First-principles data

| formula | symmetry | case | theory | remark | result | experimental value |
|---|---|---|---|---|---|---|
| open-framework elemental silicon (Si24) | - | -2.25% biaxial strain in the (001) plane | HSE06 | - | theoretical band gap 1.0 eV | unstrained Si (Si24, orthorhombic, Cmcm): band gap = 1.3 eV (direct, approximate value) |
| Al3P2As | P3m1, #156 | +1.5% uniaxial strain along [0001] | PBEsol | - | energy relative to the unstrained cell 2.014 meV/atom; uniaxial stress, positive in tension 2.071 GPa | - |
| Li2CaGeO4 | I-42m | -1.5% biaxial strain in the (001) plane, other dimensions held | PBEsol | - | lowest optical phonon at the zone centre (negative if imaginary) 197.1 cm⁻¹; mean electronic relative permittivity 3.384 | - |
| PbGeF8 | C2/m, #12 | - | PBE+D3 | - | volume 14 Å³ per atom | - |
| ZrHfInC | P-6m2, #187 | on the lattice of ZrTiInC | LDA | - | density of states within about 0.2 eV of the Fermi level 0.271 states/eV per atom | - |
| Li2Be2CS | P4mm, #99 | - | PBE | without LO-TO splitting | highest zone-center phonon 701 cm⁻¹ | - |
| Ti3C2Sn | P63/mmc | on the lattice of Ti3C2Ge | PBE | - | density of states within about 0.4 eV of the Fermi level 0.306 states/eV per atom | - |
| WP | P-6m2 | +1% uniaxial strain along [11-20] | PBE | - | volume 15 Å³ per atom | unstrained WP (Pnma): volume = 14.39 Å³/atom (diffraction) |